Calculated properties

Q: What does DFT-r2SCAN give for 21R-SiC (P = 8 GPa)?
A: The volume is 10.0 Å³ per atom.
In experiments on SiC (P3m1) at ambient pressure, the volume is 10.34 Å³/atom (diffraction).

Task: estimate the HISS result for Co2 Sc3 Zn1 (space group P4/mmm, no. 123).
Answer: volume 17.4 Å³ per atom